Simulation summary

| Crystal | Space group | System | experimental value | Theory | Remark | Result |
|---|---|---|---|---|---|---|
| trigonal Te | P3221 | neutral Te vacancy, 27-atom cell, from the pure elements | Te (P3121): vacancy formation energy 0.8 eV (single crystal, approximate, from quenched-in acceptor concentration attributed to vacancies, quenching) | r2SCAN+rVV10 | doubtful: it includes the strain energy of another functional's geometry | E_f 1.22 eV |
| Mo (110) | - | 19.8 Å thick film | Mo (bcc, Im-3m): mean surface energy 2.2 J/m² | PBEsol | doubtful: it includes the strain energy of another functional's geometry | surface energy γ 3.23 J/m² |
| LiOH | P4/nmm | neutral native H interstitial, 48-atom host supercell, chemical potentials taken from the elemental phases | - | PBEsol+D3(BJ) | doubtful: it includes the strain energy of another functional's geometry | E_f 1.94 eV |
| MgHg2Zn3S6 | Cm | - | - | PBE | - | lattice parameter along the a axis 20.82 Å; lattice constant b 3.984 Å; c-axis lattice parameter 6.565 Å |
| GeTe | - | two-dimensional (2D) nanosheet | - | HSE06@PBE | - | calculated energy band gap 1.28 eV |
| montroydite (HgO) | - | substitutional N on the O site, 1 out of 16 | - | SevenNet-l3i5+D3(BJ) (machine-learned potential) | - | substitution energy 3.02 eV |
| fcc In (311) | - | 10.1 Å thick film | In (I4/mmm): work function 4.12 eV | LDA | - | WF 4.13 eV |
| HfZrO4 | P-4m2 | N substituting for O (10-fold site), 12.5% N | - | PBE | - | total spin magnetic moment of the cell 1 μB; largest local magnetic moment (spin contribution) 0.613 μB |
| FeC2N2Te2 | C2/m | two-dimensional (2D) nanosheet, thickness 1 layer | - | LDA | - | ionization potential (IP) 4.40 eV |
| TiNiCu (110) | I4mm | 8.7 Å thick film | - | LDA | - | WF 4.81 eV |
| Ta3VO10 | Pm | N substituting for O (site 10 of 10), 10% N | - | PBE | - | total spin magnetic moment of the cell 1 μB; largest local magnetic moment (spin contribution) 0.981 μB |
| MgS (10-10) | P63mc | 10.5 Å thick film | - | PBE | - | ionization potential (IP) 4.31 eV |
| HfMoC | P31m | N substituting for C (site 1 of 2), 1 in 9 | - | PET-OMat-S (machine-learned potential) | - | substitution energy -1.41 eV |
| beta-Si3N4 | P63/m | O substituting for N (site 1 of 2), 1 in 24 | undoped Si3N4 (amorphous): band gap 5.0 eV (approximate value) | PBE | - | calculated width of the largest electronic gap close to E_F 3.908 eV; calculated highest occupied to lowest unoccupied eigenvalue gap 0.000 eV |
| Ti2CuAl | Pmmm | (110) surface, 6.9 Å film | - | PBEsol | - | average DOS within approximately ±0.2 eV of the Fermi level 1.130 states/eV per atom |
| rocksalt SnSe (001) | - | 15.0 Å thick film | bulk SnSe (orthorhombic, Pnma): smallest direct gap 1.2 eV (300 K) | PBE | - | calculated lowest direct bandgap 0.172 eV |